Compound, Symmetry, System, Functional, Remark, V/N [Å^3/atom], experiment
NaAu, "Fd-3m, #227", -, PET-OMat-S (machine-learned potential), -, 20.6, -
SnSi2CGe2, "P3m1, #156", -, PBE, -, 20.1, -
4H-Si, -, -, Tersoff (force field), -, 20.0, "Si (Fd-3m): volume 20.02 Å³/atom (300 K, diffraction)"
TiNiSi, "P-62m, #189", -, SevenNet-0 (machine-learned potential), -, 13.1, TiNiSi (Pnma): volume 13.19 Å³/atom (diffraction)
Cs2PbO3, "Cmcm, #63", -, PBEsol, -, 22.1, -
WS3, "P4/nmm, #129", -, PBE, doubtful: it relaxed to a cell whose proportions differ from the given one's by over 8%, 32.6, -
WMoS2Se2, "P-6m2, #187", +1% biaxial strain in the (0001) plane, GFN1-xTB (tight binding), doubtful: it relaxed to a cell whose proportions differ from the given one's by over 8%, 18.5, -
BaCaHf2O6, "Pmm2, #25", at 4 GPa, PET-OMat-S+D3(BJ) (machine-learned potential), -, 13.8, -
TiTa6, "R-3, #148", +0.75% biaxial strain in the (0001) plane, PET-OMat-S (machine-learned potential), -, 18.2, -
Ni2In-type FeNiGe, -, -, LDA, doubtful, 11.2, -
half-Heusler ScPdSb, -, +2.25% biaxial strain in the (110) plane, PBEsol, -, 21.3, -
TiVCSi, "R3m, #160", at 6 GPa, PET-MAD-S 1.6 (machine-learned potential), -, 11.7, -
Ga2AlBAs4, Pm, at 1.5 GPa, PBE, -, 20.7, -
Bi2CrNiO6, P4mm, -, SevenNet-0 (machine-learned potential), -, 12.9, -
10H-ZnS, -, +1.5% biaxial strain in the (0001) plane, Stillinger-Weber (force field), -, 20.0, "unstrained ZnS (10-layer polytype, P63mc): volume 19.76 Å³/atom (diffraction)"
spherocobaltite (CoCO3), -, -1.5% uniaxial strain along [0001], CHGNet 0.3.0 (machine-learned potential), -, 9.7, unstrained CoCO3 (R-3c): volume 9.37 Å³/atom (diffraction)